Computed values

SnPtSe4 (space group P2/m), +1% biaxial strain parallel to (100), zero out-of-plane strain by r²SCAN+D3(BJ) -> nearest-neighbor distance averaged over all atoms 2.561 Å, minimum first-shell distance around Sn 2.690 Å, largest Sn–ligand distance in the first coordination shell 2.719 Å
MoSiC2 (space group P6_3mc) by GGA-PBEsol -> volume per atom 11.5 A^3/atom
SnGe2Si3N8 (space group Pm), biaxially strained by -2.4% in the (010) plane by GGA-PBE -> a 7.672 Å, unit-cell edge length b 3.096 Å, unit-cell edge length c 7.804 Å, ρ 4.666 g/cc, nearest-neighbor distance averaged over all atoms 1.780 Å, minimum first-shell distance around Sn 1.974 Å
ordered InAs0.5P0.5 (space group P-4m2), biaxially strained by -2.4% in the (001) plane by r²SCAN -> strain energy 8.833 meV per atom, half-trace of the in-plane stress tensor (compression negative) -2.232 GPa
Nb2CrMnP2 (space group Pmn21), +3% shear strain between [100] and [010] by GGA-PBEsol -> magnetization M 0.46 μ_B/atom
ordered MgS0.5Se0.5 (space group P4/mmm), uniaxial strain ε = +1.5% along [110] by GGA-PBEsol -> harmonic average of the effective mass of holes over crystal directions 0.396 m_e, strain energy 1.499 meV per atom, uniaxial stress σ (positive in tension) 1.691 GPa
CsKClI (space group R3m), +2.25% shear strain between [1-100] and [0001] by GGA-PBE -> calculated direct band gap 3.787 eV
rock-salt SrS, +3% [001] uniaxial strain, lateral dimensions fixed by WC -> harmonic average of the effective mass of holes over crystal directions 0.503 m_e, strain energy 8.738 meV per atom, uniaxial stress σ (positive in tension) 3.254 GPa
ordered Cd0.625Hg0.375Te (space group Pm), 50% unlike-species pairs, Pm ordering by LDA -> relative energy taking the Pm atomic ordering with 33% unlike-species pairs as zero 0.614 meV per atom
ordered Mg0.5Zn0.5O (space group P4/mmm), biaxially strained by +1.5% in the (001) plane by GGA-PBEsol -> volume per atom 9.7 A^3/atom
Sc6CoTe2 (space group P-62m) by LDA -> density of states N(E) averaged over approximately EF ± 0.2 eV 1.259 states/eV per atom
Al3PAs2 (space group P3m1) by GGA-PBEsol -> frequency of the lowest Γ-point optical mode (negative values denote imaginary frequencies) 65.40 cm^-1, ⟨ε∞⟩ 9.108, long-wavelength index of refraction (isotropic average) 3.018, linear birefringence (e-ray index minus o-ray index) -0.002
MgW2 (space group Fd-3m) by LDA -> density of states N(E) averaged over approximately EF ± 0.2 eV 0.987 states/eV per atom
AlB3N4 (space group Imm2), at 3 GPa by GFN1-xTB (tight binding) (remark: doubtful: it relaxed to a cell whose proportions differ from the given one's by over 8%) -> harmonic average of the effective mass of holes over crystal directions 2.364 m_e
WMoS4 (space group P-6m2), +0.5% uniaxial strain along [0001] by r²SCAN+D3(BJ) -> strain energy 0.017 meV per atom, uniaxial stress σ (positive in tension) 0.263 GPa
ordered ZnS0.8Se0.2 (space group Cm) by HSE06@PBE -> calculated direct band gap 2.971 eV
GeScSbTe4 (space group I-4m2) by PET-OMat-S (machine-learned potential) -> volume per atom 31.5 A^3/atom
La2NiO4 (space group Fmmm) by WC -> magnetization M 0.00 μ_B/atom
AlB2-type YB2, uniaxial strain ε = -1.5% along [1-100] by LDA -> density of states N(E) averaged over approximately EF ± 0.2 eV 0.340 states/eV per atom, Fermi velocity averaged over the Fermi surface 5.937 10⁵ m/s, strain energy 3.146 meV per atom, uniaxial stress σ (positive in tension) -5.506 GPa
ordered Mg0.25Zn0.75O (space group P3m1), -3.6% biaxial strain parallel to (0001), zero out-of-plane strain by GGA-PBEsol -> calculated VBM–CBM gap 1.06 eV; vs experimental value: Mg0.25Zn0.75O (alloy, P63mc): band gap = 3.83 eV (film, optical absorption)
PtAg3 (space group Pm-3m), biaxially strained by +0.75% in the (001) plane by SevenNet-l3i5 (machine-learned potential) -> strain energy 0.687 meV per atom, half-trace of the in-plane stress tensor (compression negative) 0.827 GPa
NbAs (space group Fm-3m) by GGA-PBE -> density of states N(E) averaged over approximately EF ± 0.2 eV 0.877 states/eV per atom, Fermi velocity averaged over the Fermi surface 5.413 10⁵ m/s
Ni3Cu3Sn2 (space group Pm), under 10 GPa by MACE-MPA-0 (machine-learned potential) -> volume per atom 12.7 A^3/atom
ordered W0.875Mo0.125 (space group P-4m2), uniaxial strain ε = +2% along [110] by r²SCAN -> calculated VBM–CBM gap 0.00 eV